## trigonal ordered MoSe1.5Te0.5 (P3m1, no. 156)
r2SCAN+rVV10 results
calculated smallest direct gap: 1.183 eV
expt.: MoSe1.5Te0.5 (alloy, P63/mmc): optical gap = 1.42 eV (1 layer, photoluminescence peak)

## cubic Fe (Fm-3m, no. 225)
revPBE results
remark: doubtful
elastic constant C44: 248.6 GPa
Poisson's ratio (Hill average): 0.243
longitudinal speed of sound in a polycrystal: 7.586 km/s
transverse speed of sound in a polycrystal: 4.421 km/s
elastic Debye temperature: 670.5 K
expt.: Fe (Im-3m): Poisson's ratio = 0.293 (293 K, soft), longitudinal speed of sound = 5.96 km/s (bulk (plate) velocity), transverse speed of sound = 3240 m/s (298 K, Armco iron); Fe (phase not stated): Debye temperature = 470 K (mostly from low-temperature calorimetry)

## cubic GeMnNiV (F-43m, no. 216), at a pressure of 16 GPa
PBE results
lattice constant a: 5.665 Å
density: 8.665 g/cm³
mean distance to the nearest neighbour: 2.453 Å
mean distance from the Ge site to its 8 nearest neighbours: 2.453 Å

## hexagonal Fe3Li2O8Te (P6_3mc, no. 186), +4.5% equibiaxial strain in (0001)
PBE results
net magnetic moment: 1.00 μB/atom

## cubic BeLa3PS4 (P-43m, no. 215), -2% equibiaxial strain in (001)
PET-OMAD-S (machine-learned potential) results
energy relative to the unstrained cell: 5.375 meV/atom
mean in-plane stress, positive in tension: -1.777 GPa

## hexagonal AsBGaN (P-6m2, no. 187)
PET-MAD-S 1.6+D3(BJ) (machine-learned potential) results
lowest optical phonon at the zone centre (negative if imaginary): 28.41 cm⁻¹

## monoclinic CSi (Pm, no. 6)
GFN1-xTB (tight binding) results
volume: 11.5 Å³/atom
expt.: CSi (R3m): volume = 10.33 Å³/atom (diffraction)

## orthorhombic AlGa2P3 (Cmc2_1, no. 36)
PBEsol results
calculated smallest direct gap: 1.578 eV

## tetragonal HfO5W (I4mm, no. 107), at a pressure of 3 GPa
PBE results
calculated band gap: 1.67 eV

## rhombohedral CrHf2N5Nb2 (R3m, no. 160), -4.5% equibiaxial strain in (0001)
PBEsol results
net magnetic moment: 0.20 μB/atom

## rhombohedral CoNiO2 (R-3m, no. 166)
PET-OMat-S (machine-learned potential) results
volume: 9.7 Å³/atom

## rhombohedral Al2LaO6Y (R3, no. 146), in the unit cell of YLuAl2O6
PBEsol results
hole mass (harmonic mean over directions): 1.895 m_e

## monoclinic AuGaO3 (C2/c, no. 15)
SevenNet-0 (machine-learned potential) results
remark: without LO-TO splitting
highest zone-center phonon frequency: 593 cm-1

## InGaAs2 (P3m1), on the lattice of InGaSb2
PET-OMAD-S (machine-learned potential) results
shear modulus (Hill average): 22.68 GPa
Young's modulus (Hill average): 48.86 GPa
elastic constant C11: 50.71 GPa
elastic constant C12: 6.91 GPa
elastic constant C13: 0.65 GPa
elastic constant C33: 55.57 GPa

## TiPt2S2Se4, sheet, -1% uniaxial strain along a shortest lattice vector
r2SCAN results
lattice constant a: 3.570 Å
lattice constant b: 18.31 Å
mean distance to the nearest neighbour: 2.438 Å
height between the outermost atoms: 3.153 Å
shortest distance from Se to its first shell of neighbours: 2.471 Å
longest distance from Se to its first shell of neighbours: 2.662 Å

## trigonal F6K2Pt (P-3m1, no. 164)
optB88-vdW results
remark: doubtful
mean electron effective mass: 3.20 m_e

## trigonal As3In6P2Sb (P31m, no. 157), -3% uniaxial strain parallel to [0001]
r2SCAN results
volume: 28.0 Å³/atom

## vulcanite CuTe (Pmmn, no. 59)
r2SCAN+D3(BJ) results
formation energy: -0.06 eV/atom
expt.: formation enthalpy = -23.6 kJ/mol (powder, 298 K, emf)

## rhombohedral AlBaInO4 (R3m, no. 160)
MACE-MPA-0 (machine-learned potential) results
formation energy: -2.26 eV/atom

## AgO (I41/a), -1.5% biaxial strain in the (100) plane
PBEsol results
energy relative to the unstrained cell: 1.351 meV/atom
mean in-plane stress, positive in tension: -0.955 GPa

## hexagonal Br6CeLa (P-6, no. 174), +1.5% uniaxial strain parallel to [0001]
PBE results
remark: doubtful
energy relative to the unstrained cell: 0.505 meV/atom

## hexagonal CrN3W2 (P-6m2, no. 187), at a pressure of 4 GPa
LDA results
lattice constant a: 2.793 Å
lattice constant c: 8.185 Å
density: 13.86 g/cm³
mean distance to the nearest neighbour: 2.096 Å
mean distance from the W site to its 6 nearest neighbours: 2.140 Å

## hexagonal AgNSn (P6_3mc, no. 186), in the unit cell of NaSnN
r2SCAN results
remark: doubtful
density of states within about 0.2 eV of the Fermi level: 0.033 states/eV per atom

## Cs2CdZnO3 (Pc), +3% biaxial strain in the (100) plane
PBEsol results
energy relative to the unstrained cell: 9.536 meV/atom
mean in-plane stress, positive in tension: 2.843 GPa

## monoclinic Ag3Pt (P2/m, no. 10)
EAM (force field) results
volume: 16.4 Å³/atom

## rhombohedral Cr2HfN7Ti4 (R3m, no. 160)
r2SCAN results
density of states within about 0.4 eV of the Fermi level: 0.323 states/eV per atom
spin polarisation near the Fermi level: -14.73 %
largest spin moment on one atom: 2.297 μB

## rhombohedral Ca3CdLi3Pb (R-3m, no. 166)
MACE-MPA-0 (machine-learned potential) results
formation energy: -0.14 eV/atom

## InGaSe3 (R32)
MACE-MPA-0 (machine-learned potential) results
shear modulus (Hill average): 6.65 GPa
Young's modulus (Hill average): 19.21 GPa
elastic constant C11: 84.52 GPa
elastic constant C12: 67.04 GPa
elastic constant C13: 36.45 GPa
elastic constant C33: 83.96 GPa

## orthorhombic AsGaInN (Pmm2, no. 25)
PBE results
density of states within about 0.2 eV of the Fermi level: 0.238 states/eV per atom
mean Fermi velocity: 4.857 10⁵ m/s
Drude plasma energy (mean over directions): 2.967 eV
resistivity times mean free path, ρλ (mean over directions): 30.33 10⁻¹⁶ Ω m²

## tetragonal MgNaSb (P4/nmm, no. 129)
PBE results
lowest optical phonon at the zone centre (negative if imaginary): 75.76 cm⁻¹

## m-O2Zr, -2% equibiaxial strain in (001)
PBE results
mean electron effective mass: 1.47 m_e

## trigonal Al2BGa3N6 (P3m1, no. 156)
PBE results
mean electron effective mass: 0.26 m_e